Computed values

At the HSE06+D3(BJ) level, SnBiTe3 in R-3 shows a c13 of 19.60 GPa, a c33 of 43.11 GPa, a c44 of 20.27 GPa and a VRH Poisson's ratio of 0.257.

At the HSE06@PBE level, SrZn2P2 in P-3m1 (under 3 GPa) shows a computed min. direct gap of 1.893 eV. Experiment gives SrZn2P2 (P-3m1) at ambient pressure a smallest direct gap of 1.89 eV (powder, diffuse reflectance).

At the r²SCAN level, Mg2CdZnSe4 in P-4m2 shows a ρ_calc of 4.332 g/cm³, a ⟨d_NN⟩ of 2.545 angstrom, a lattice constant a of 4.182 angstrom, a c lattice constant of 11.88 angstrom and an average nearest-neighbor distance at the 4-coordinate Se site of 2.566 angstrom.

According to PET-OMat-S (machine-learned potential), Ni5GeGa in P4/mmm has a lowest zone-center optical phonon frequency (negative if imaginary) of 121.9 1/cm.

According to PET-OMAD-S (machine-learned potential), Pt5Ga in Cmmm (remark: without LO-TO splitting) has a highest optical phonon frequency at Γ of 192 1/cm.

According to rVV10, Ga4TeSeS2 in Cm ((100) biaxial strain, ε = +2%) has a lowest zone-center optical phonon frequency (negative if imaginary) of 55.31 1/cm.

At the PBEsol level, CsTl2I3 in P-3m1 shows a θ_D^el of 97.22 K.

At the HSE06 level, Cu2AlSi2 in P-3m1 shows a lowest zone-center optical phonon frequency (negative if imaginary) of -68.33 1/cm.